Calculated properties

RPBE predicts that the (11-20) surface of wurtzite GaAs in P63mc (6.1 Å film) (remark: doubtful: it includes the strain energy of another functional's geometry) has a surface energy per unit area of 0.42 J m-2. When GaAs (F-43m) is measured, the surface energy is 0.87 J/m² ((110) face, fracture energy, fracture experiments).
revPBE predicts that a (001)-oriented surface of rock-salt LaAs (film thickness 15.3 Å) (remark: doubtful: it includes the strain energy of another functional's geometry) has a surface energy per unit area of 0.47 J m-2.
DFT-PBEsol predicts that LaBiScAlO6 in I-4 has a density of 7.266 g/cm3, an average nearest-neighbor distance of 2.025 Å, an avg. distance from La to its 8 NNs of 2.610 Å and an avg. distance from Bi to its 8 NNs of 2.589 Å.
r2SCAN+D3(BJ) gives a two-dimensional (2D) nanosheet of 4H-GaSe (3-layer) an electron affinity (EA) of 3.72 eV. Measurements on GaSe (phase not stated) find an electron affinity of 3.35 eV.
DFT-PBEsol gives a (010)-oriented surface of TiNbSi₄ in Amm2, no. 38 (film thickness 3.6 Å) (remark: doubtful: it includes the strain energy of another functional's geometry) a surface energy per unit area of 2.35 J m-2.
DFT-PBEsol gives gamma-TiCu in P4/nmm, no. 129 an average volume per atom of 13.9 Å³ per atom. In the lab, it shows a volume of 14.22 Å³/atom (diffraction).
DFT-PBEsol predicts that the (10-10) surface of Ni2In3 in P-3m1 (11.3 Å film) has an average nearest-neighbor distance of 2.574 Å, a geometric slab thickness excluding atomic radii of 10.18 Å and a shortest interatomic distance of 2.471 Å.
r2SCAN+D3(BJ) predicts that the V(Pt)× defect in Pt₂Al₃ in P3̄m1, no. 164 (simulation box of 45 atoms) has a near-Fermi-level density of states (DOS, window half-width ≈ 0.4 eV) of 0.194 states/eV per atom.
DFT-PBE gives a (110)-oriented surface of HfTi₂N₃ in I4/mmm, no. 139 (film thickness 6.5 Å) a surface energy per unit area of 1.29 J m-2.
DFT-r2SCAN predicts that a neutral Li-on-Ag antisite (next to 1 Bi, 3 In and 10 Li) in Li4Ag2InBi in R3m (32-atom cell, from the pure elements) (remark: doubtful: it includes the strain energy of another functional's geometry) has a formation enthalpy of -0.06 eV.
DFT-PBEsol gives a (101̄0)-oriented surface of greenockite (CdS) (film thickness 10.7 Å) a calculated lowest direct band-gap energy E_dir of 1.418 eV. Experimentally, bulk CdS (P63mc) has a band gap of 2.42 eV.
DFT-r2SCAN predicts that the Sn(In) defect in Ni₄Al₃In in Im3̄m, no. 229 (1/4 substitution) has a unit-cell edge length a of 5.874 Å, a ⟨d_NN⟩ (dopant site, 8-fold coordination) of 2.527 Å and a change in cell volume per atom of 0.006 %.
HSE06@PBE predicts that a (110)-oriented surface of CsCl-type CsBr in Pm3̄m, no. 221 (film thickness 12.0 Å) has an IP of 6.05 eV. When CsBr (Pm-3m) is measured, the ionisation energy is 7.29 eV (photoelectric threshold).
PET-OMAD-S (machine-learned potential) gives a (010)-oriented surface of W₅Mo in Cmmm, no. 65 (film thickness 6.8 Å) a surface energy per unit area of 3.46 J m-2.
SevenNet-l3i5 (machine-learned potential) predicts that a (101)-oriented surface of Na₂Au in I4/mcm, no. 140 (film thickness 4.4 Å) has a surface energy per unit area of 0.16 J m-2.
DFT-PBEsol predicts that the Ge(P) defect (next to 3 Al and 1 In) in In₂AlN₂P in P3m1, no. 156 (1/6 substitution) has a unit-cell edge length a of 3.587 Å, a unit cell dimension c of 18.09 Å, a ⟨d_NN⟩ (dopant site, 4-fold coordination) of 2.426 Å and a change in cell volume per atom of 0.522 %.
DFT-PBEsol predicts that a (001)-oriented surface of Co in Fm3̄m, no. 225 (film thickness 10.4 Å) has a magnetic moment per atom of 1.66 μB per atom.
DFT-PBEsol predicts that a (112̄0)-oriented surface of In₂GaAs₃ in P3m1, no. 156 (film thickness 4.2 Å) has a calculated band gap E_g of 1.51 eV.
DFT-HSE06 gives a (112̄0)-oriented surface of w-BN (film thickness 8.9 Å) a calculated band gap E_g of 5.27 eV. Experiment gives bulk BN (hexagonal (h-BN), P63/mmc) a band gap of 5.8 eV (reflection).
rev-vdW-DF2 gives a (112̄0)-oriented surface of TaWN₂ in P6̄m2, no. 187 (film thickness 7.2 Å) (remark: doubtful: it includes the strain energy of another functional's geometry) a surface energy per unit area of 2.59 J m-2.
DFT-r2SCAN gives a (010)-oriented surface of AlH₃ in Pnnm, no. 58 (film thickness 3.7 Å) an electron affinity (EA) of 2.69 eV.
MS2 predicts that CsRbNa₂Be₂F₈ in P3, no. 143 (remark: doubtful) has a reciprocal of the direction-averaged inverse hole effective mass of 8.673 m_0.
DFT-r2SCAN predicts that MgBi₂O₆ in P4₂/mnm, no. 136 has a bulk modulus B_0 of 141 GPa.
DFT (LDA) predicts that a (112̄0)-oriented surface of InGaZnO₄ in R3m, no. 160 (film thickness 4.9 Å) has a surface energy per unit area of 1.44 J m-2.
r2SCAN+D3(BJ) gives a (112̄0)-oriented surface of CdZnTe₂ in P3m1, no. 156 (film thickness 13.3 Å) (remark: doubtful: it includes the strain energy of another functional's geometry) a surface energy per unit area of 0.33 J m-2.
DFT-r2SCAN predicts that Mn₂SiGe in P2₁, no. 4 (remark: doubtful: it includes the strain energy of another functional's geometry) has a formation enthalpy of -0.17 eV per atom.
r2SCAN+D3(BJ) predicts that Mo2S3Se in P21/m (remark: doubtful) has a CBM effective mass of 0.63 m_0.
HSE03 predicts that CsRbFCl in P4mm, no. 99 has a calculated lowest direct band-gap energy E_dir of 5.965 eV.
HSE06@PBE gives the (001) surface of MgO in Fm-3m (6.3 Å film) a calculated band gap E_g of 5.07 eV. In experiments on bulk MgO (rock salt, Fm-3m), the band gap is 7.7 eV.
SevenNet-0 (machine-learned potential) predicts that the V(O)× defect (next to 2 Zr) in Ba₂HfZrO₆ in P4/mmm, no. 123 (30-atom host supercell, chemical potentials taken from the elemental phases) has a formation enthalpy of 6.62 eV.
PET-MAD-S 1.6 (machine-learned potential) gives InAlSb₂ in R3m, no. 160 a formation enthalpy of -0.24 eV per atom.
PBE+D3 predicts that Cd₄TeSe₂S in P4̄2m, no. 111 (remark: doubtful: it includes the strain energy of another functional's geometry) has a formation enthalpy of -0.58 eV per atom.